DFT results

PBEsol run on Sn4Cd2S3Te3 in Pm, No. 6 finished: volume = 26.2 Å^3/atom
PBEsol+SOC run on MnGe in P6/mmm, No. 191 finished: magnetic moment = 0.97 μB per atom; vs experiment: MnGe (cubic B20 (FeSi type), P213): saturation moment per atom 1 μB (ceramic, high-field magnetisation)
r²SCAN run on Mg2TiHg in P4/mmm, No. 123 finished: unit cell dimension a = 4.191 Å, cell length c = 4.347 Å, ρ_calc = 6.460 g cm⁻³, avg. NN distance rNN = 2.964 Å
vdW-DF3-opt2 run on SiTe in C2 finished: volume = 30.5 Å^3/atom
BEEF-vdW run on RhSbS in Pmn21, No. 31 finished: ΔHf = -0.54 eV/atom
MACE-MPA-0 (machine-learned potential) run on WRu5 in P-62m finished: volume = 14.4 Å^3/atom
HSE06 run on calcium ferrite-type CaAl2O4 in Pnma, No. 62 finished: calculated bandgap energy = 6.76 eV
PET-OMat-S (machine-learned potential) run on Nb2AlN in P63/mmc, No. 194 finished: lowest optical-branch frequency at the BZ center (negative for an imaginary mode) = 82.16 cm-1
PBEsol run on Nb3Mo2Ru in Cmmm, No. 65 finished: volume = 16.0 Å^3/atom
HSE06 run on Mg4CuGa in I422, +2.4% biaxial strain in the (110) plane, other dimensions held finished: mean density of states in a window of roughly ±0.2 eV centred on EF = 0.300 states/eV per atom
HSE06 run on PdSnSe4 in C2/m, No. 12, P-1 starting geometry finished: calculated bandgap energy = 0.37 eV
TM run on CaMgO4 in R-3, No. 148, P-1-type order, 50% pairs of dissimilar atoms finished: harmonic mean of the directional hole effective masses = 1.963 m₀